PBEsol gives Na₃OCl [Pm-3m] ((111) plane strained biaxially by -1%) a mean electron mass of 0.35 electron masses. AM05 gives Ni₆GeSi₅ [Pmm2] (remark: doubtful: it includes the strain energy of another functional's geometry) an energy of formation of -0.5 eV per atom. r2SCAN+rVV10 gives ordered Hf₀.₇₅Zr₀.₂₅O₂ [Pmm2] ((010) plane strained biaxially by +1.5%) a volume of 11 Å³ per atom. PBEsol predicts that Sr2Cl2BrI [R3m] (+3.6% biaxial strain in the (0001) plane, other dimensions held) has a mean electron mass of 0.36 electron masses. PBEsol predicts that CoPdNiSi₆ [Imm2] has an energy of formation of -0.5 eV per atom. GW (G₀W₀@PBE) predicts that ordered Hf₀.₅Ti₀.₅O₂ [I-4m2] ((001) plane strained biaxially by -2.4%) has a theoretical smallest direct gap of 4.467 eV. PBEsol predicts that BaSrFeH₆ [F-43m] (with the lattice vectors of BaCaFeH₆) (remark: doubtful) has a mean electronic relative permittivity of 4.954. r2SCAN gives manganese aluminum boride MAB phase (spin-paired calculation) a density of states within about 0.4 eV of the Fermi level of 0.465 states/eV per atom. LDA predicts that MoRu [P-6m2] has a lowest optical phonon at the zone centre (negative if imaginary) of 146.8 cm⁻¹. r2SCAN predicts that WZ indium(III) phosphide has a transverse speed of sound in a polycrystal of 2.698 km/s and an elastic Debye temperature of 303.3 K. Measurements on InP (zincblende, F-43m) find a transverse speed of sound of 3.1 km/s (300 K) and a Debye temperature of 321 K (300 K). PBE predicts that WCrO6 [Pm] (remark: doubtful: it includes the strain energy of another functional's geometry) has an energy of formation of -1.8 eV per atom. PBE predicts that ordered CdS₀.₈Se₀.₂ [R3m] has a density of 4.764 g/cm³, a mean distance to the nearest neighbour of 2.578 Å, a lattice constant a of 4.232 Å, a lattice constant c of 51.87 Å and a mean distance from the Cd site to its 4 nearest neighbours of 2.593 Å. PBE predicts that MoSn₂ [P6₂22] ((0001) plane strained biaxially by +1.6%) (remark: without LO-TO splitting) has a top optical phonon of 197 cm⁻¹. HSE06 predicts that CsLiCoF4 [P4/mmm] has a theoretical band gap of 0.0 eV. r2SCAN predicts that CdZnSi2O6 [R3] (+4.5% biaxial strain in the (0001) plane) has a theoretical smallest direct gap of 3.322 eV. PBEsol gives AsGa2AlN4 [Pm] (remark: doubtful: it includes the strain energy of another functional's geometry) an energy of formation of -0.3 eV per atom. r2SCAN gives K₂TaNbO₆ [P4/mmm] a theoretical smallest direct gap of 2.400 eV. PBE predicts that PbSnTi₂O₆ [P4/mmm] has an energy of formation of -2.2 eV per atom. rev-vdW-DF2 predicts that Ga₂BiBr [R3m] has a mean electron mass of 0.07 electron masses. RPBE gives HfSi₂N₄ [I-42d] an energy of formation of -1.0 eV per atom. PBE gives Ca₂AlTaO₆ [P4/mmm] a lowest optical phonon at the zone centre (negative if imaginary) of -72.72 cm⁻¹. LDA predicts that NbAl₂ [I4/mmm] (at 9 gigapascals) has a density of states within about 0.2 eV of the Fermi level of 0.677 states/eV per atom and a mean Fermi velocity of 4.667 10⁵ m/s. PET-MAD-S 1.6 (machine-learned potential) predicts that B1 lead(II) telluride (remark: without LO-TO splitting) has a top optical phonon of 34 cm⁻¹. In the lab, it shows a highest zone-centre phonon of 31.46 cm⁻¹ (rocksalt, 296 K, inelastic neutron scattering). LDA gives a 2D form of HfNbS₄ a work function of 5.7 eV. r2SCAN predicts that B20 NiSi [P213] has a volume of 11 Å³ per atom. When NiSi (Pnma) is measured, the volume is 12.09 Å³/atom (diffraction). LDA gives IrCuAl2 [Cmmm] a lowest optical phonon at the zone centre (negative if imaginary) of 43.81 cm⁻¹. GW (G₀W₀@PBE) gives α-sodium metaaluminate a theoretical band gap of 7.3 eV. MACE-MPA-0 (machine-learned potential) predicts that WHfCSi [R3m] has an energy of formation of -0.4 eV per atom. MACE-MPA-0 (machine-learned potential) gives LuAlNb₂O₈ [Cm] an energy of formation of -3.1 eV per atom. PBEsol predicts that MgCd₂S₂Se [P3m1] ((11-20) plane strained biaxially by -1.6%) has a strain normal to the (11-20) plane of 1.661 %. SevenNet-l3i5 (machine-learned potential) predicts that HfTaNbC₃ [I4mm] has a shear modulus (Hill average) of 164.2 GPa, a Young's modulus (Hill average) of 411.7 GPa, an elastic constant C11 of 491.4 GPa, an elastic constant C12 of 235.1 GPa, an elastic constant C13 of 114.5 GPa and an elastic constant C33 of 599.8 GPa. MACE-MPA-0 (machine-learned potential) gives YGa₂N₃ [Cmcm] (with the lattice vectors of YSc₂N₃) (remark: without LO-TO splitting) a top optical phonon of 616 cm⁻¹.